Computed values

Formula	Symmetry	System	measured	Method	Remark	Net magnetic moment [μB per atom]
Ba4NiSbO8	Cmmm	-	-	B3PW91	-	0.07
Cr2NiAg	P4/mmm	on the lattice of Cr2NiCu	-	HSE06	-	0.00
CeZnIn	P63/mmc	+2.25% biaxial strain in the (11-20) plane	-	rev-vdW-DF2	-	0.30
MnFe6Ge	P-6m2	+1.2% uniaxial strain along [11-20]	-	r²SCAN	-	2.38
Fe2AlB2 MAB phase	-	+2.4% uniaxial strain along [100]	unstrained Fe2AlB2 (orthorhombic Fe2AlB2 type, Cmmm): saturation moment per atom 0.5 μB (powder, SQUID magnetometry)	r²SCAN	-	0.60
CrWN2	Cm	-1.5% biaxial strain in the (001) plane	-	PBEsol	-	0.00
HfFeH	Pmma	-	-	SOGGA	-	0.31
Co2AgCu	R-3m	spins up-up-down-down	-	WC	-	0.00
TiCoGe	P-62m	+0.8% uniaxial strain along [0001]	-	TM	-	0.08
Sr2CoIn2O6	C2/m	-	-	TPSS	-	0.27
NiBeZn2S4	I-42m	-	-	r²SCAN	-	0.25
Mn2PtAl3	Pmmm	spins up-up-down-down	-	r²SCAN	doubtful: it relaxed to a cell whose proportions differ from the given one's by over 8%	0.00